Simulation summary

Sc5Co4Sn (P4/mmm), (110) surface, 8.7 Å film / DFT-PBEsol / mean distance to the nearest neighbour: 2.596 Å / distance between the film's outermost nuclei: 6.708 Å / shortest distance between two atoms: 2.448 Å
V6RuPd (No. 200), neutral vanadium-on-Ru antisite defect, 32-atom cell / MS-PBEl / density of states within about 0.4 eV of the Fermi level: 0.932 states/eV per atom
Cs2ThI6 (No. 164) / DFT-HSE06 / lattice constant a: 8.619 Å / lattice constant c: 7.150 Å / density: 4.546 g/cm³ / mean distance to the nearest neighbour: 3.306 Å / shortest distance between two atoms: 3.061 Å
MgPbSSe (P-6m2) / PET-OMat-S (machine-learned potential) / elastic constant C44: 18.68 GPa / Poisson's ratio (Hill average): 0.324 / longitudinal speed of sound in a polycrystal: 3.759 km/s / transverse speed of sound in a polycrystal: 1.918 km/s / elastic Debye temperature: 221.9 K
Ba3Sr2Pd (No. 71) / r2SCAN+SOC / density of states within about 0.2 eV of the Fermi level: 0.956 states/eV per atom
hexagonal Gd2O3 (No. 164), Hf atom occupying a Gd lattice site (Hf_Gd), 1 in 12 / DFT-PBEsol / lattice constant a: 3.687 Å / lattice constant c: 5.822 Å / mean distance from the doped site to its 7 nearest neighbours: 2.201 Å / change in volume per atom: -1.049 %
Ge2Sb4STe7 (Cm), neutral Te vacancy (site 5 of 7), 42-atom cell, from the pure elements / MS-PBEl (remark: doubtful: it includes the strain energy of another functional's geometry) / formation energy: 1.0 eV
Sr4RhPt (C2/c), (001) surface, 5.6 Å film / WC / work function: 0.9 eV
La3Pt2 (No. 148), Lu atom occupying a La lattice site (Lu_La) (10-fold site), 1 in 18 / DFT-r2SCAN / density of states within about 0.4 eV of the Fermi level: 0.907 states/eV per atom
TaW4MoN6 (P3m1), neutral W vacancy (site 1 of 4), 48-atom cell / rev-vdW-DF2 / density of states within about 0.4 eV of the Fermi level: 0.567 states/eV per atom
ordered Ta0.375Nb0.625Co (No. 8) / DFT-PBEsol / computed band gap: 0.0 eV
TiSnSSe3, neutral S monovacancy (V_S) (3-fold site) in a sheet, 36-atom cell, from the pure elements / SevenNet-l3i5 (machine-learned potential) / formation energy: 0.8 eV
(100)-oriented Cs2PdS2 surface (No. 36), 3.7 Å film / PET-OMAD-S (machine-learned potential) / surface energy: 0.5 J/m²
(110)-oriented FeSi2 surface (No. 123), 7.6 Å film / DFT-HSE06 / work function: 4.9 eV [experiment: FeSi2 (Cmce): work function 4.7 eV (film, ultraviolet photoelectron spectroscopy)]
AlSi6CGe6 (No. 1), close pair / PET-OMAD-S (machine-learned potential) / interaction energy of the pair (negative for attraction): 0.201 eV
AlSiO3 (No. 162) / Hartree-Fock / bulk modulus: 188 GPa